Calculated properties

Compound & Space group & System & Method & Remark & Result & experiment \\
\hline
Cs$_2$H$_6$SnO$_6$ & R$\bar{3}$, No. 148 & - & PBE & - & elastic constant C44 6.30 GPa; highest zone-centre vibration of the computed cell 3544 cm⁻¹; Poisson's ratio (Hill average) 0.388; longitudinal speed of sound in a polycrystal 2.560 km/s; transverse speed of sound in a polycrystal 1.096 km/s; elastic Debye temperature 154.4 K & - \\
ordered Ba$_2$GeSe$_2$Te$_{1.5}$S$_{0.5}$ & Pm, No. 6 & - & MACE-MPA-0 (machine-learned potential) & - & formation energy -1.28 eV per atom & - \\
Li$_3$PS$_4$ (lithium tetrathiophosphate) & I$\bar{4}$2m, No. 121 & neutral V$_\text{Li}$ defect (site 2 of 2), simulation box of 32 atoms & r²SCAN+D4 & - & calculated widest gap near the Fermi level 3.167 eV; calculated gap between filled and empty levels 0.000 eV & - \\
Ta2WMoN4 & P-6m2 & - & PBE & - & lattice constant a 2.886 Å; lattice constant c 11.70 Å & - \\
Ga$_2$AlPAs$_2$(010) & Cm, No. 8 & 7.9 Å slab & PBEsol+D3(BJ) & doubtful: it includes the strain energy of another functional's geometry & surface energy 1.05 J/m² & - \\
In$_2$S$_2$Se(100) & C2, No. 5 & 14.8 Å slab & PBEsol+D3(BJ) & - & ionization potential 5.93 eV & - \\
alpha-NiS & P63/mmc & (11-20) surface, 5.1 Å film & PBEsol & - & mean distance to the nearest neighbour 2.215 Å; distance between the film's outermost nuclei 3.425 Å; shortest distance between two atoms 2.196 Å & - \\
NiAu$_3$ & C2/m, No. 12 & - & r2SCAN & - & volume 15.9 Å³ per atom & - \\
ScCd$_3$(0001) & P6$_3$/mmc, No. 194 & 7.4 Å slab & PBE & doubtful & density of states within about 0.2 eV of the Fermi level 0.579 states/eV per atom & - \\
ordered Hg$_{0.5}$Zn$_{0.5}$Se & P3m1, No. 156 & - & HSE06 & - & calculated smallest direct gap 0.761 eV & - \\
β-elemental tin & I4$_1$/amd, No. 141 & Al$_\text{Sn}$ defect, with 12.5% aluminum & r²SCAN+rVV10 & - & density of states within about 0.4 eV of the Fermi level 0.456 states/eV per atom & - \\
ordered GaSe$_{0.25}$S$_{0.75}$ & P3m1, No. 156 & neutral V$_\text{Se}$ defect, -2.4% biaxial (0001) strain, 32-atom supercell, elemental reference states & PET-OMat-S+D3(BJ) (machine-learned potential) & - & formation energy 2.05 eV & - \\
CaCd$_2$Sb$_2$ & C2/m, No. 12 & - & AM05 & - & volume 27.7 Å³ per atom & CaCd2Sb2 (P-3m1): volume = 28.44 Å³/atom (diffraction) \\
PbSnSe$_2$(100) & P4/nmm, No. 129 & 8.7 Å slab & PBE & - & electron affinity 3.62 eV & - \\
KFeSe$_2$ & C2/c, No. 15 & Ni$_\text{Fe}$ defect, substituted fraction x = 1/8 & PBEsol & - & net spin moment of the cell 2 μB; largest spin moment on one atom 2.615 μB & - \\
InN (indium mononitride) & - & (11$\bar{2}$0)-oriented surface, 5.3 Å slab & PET-MAD-S 1.6 (machine-learned potential) & - & surface energy 1.53 J/m² & - \\
Ta$_4$N$_5$(001) & I4/m, No. 87 & 4.3 Å slab & SevenNet-0 (machine-learned potential) & - & surface energy 1.35 J/m² & - \\
CoCuAl & F$\bar{4}$3m, No. 216 & - & PBE & - & lattice constant a 5.547 Å; density 5.817 g/cm³; mean distance to the nearest neighbour 2.402 Å; shortest distance between two atoms 2.402 Å & - \\
Ba2CuHgS4 & P4/mmm & As substituting for S (5-fold site), 1 in 16 & r2SCAN & - & lattice constant a 4.569 Å; lattice constant c 11.16 Å; mean distance from the doped site to its nearest neighbour 2.431 Å; change in volume per atom -0.571 % & - \\
Si3C5 & Cm & sheet, 1 layer & LDA & doubtful & ionization potential 5.15 eV & - \\
ordered Ge$_{0.5}$Si$_{0.5}$O$_2$(010) & Cmmm, No. 65 & 12.3 Å slab & MS2 & - & calculated smallest direct gap 2.684 eV & - \\
NaLiPNbS6 & R3 & - & PBE & - & mean electron effective mass 1.26 electron masses & - \\
TiTaSi4 & F222 & Nb substituting for Ta, 25% Nb & PBE & - & lattice constant a 4.815 Å; lattice constant b 8.337 Å; lattice constant c 8.628 Å; mean distance from the doped site to its 10 nearest neighbours 2.704 Å; change in volume per atom 0.075 % & - \\
ordered SnS$_{0.5}$Se$_{0.5}$ & R$\bar{3}$m, No. 166 & - & PBE & - & lattice constant a 4.205 Å; lattice constant c 20.56 Å; density 5.513 g/cm³; mean distance to the nearest neighbour 2.952 Å; shortest distance between two atoms 2.932 Å & - \\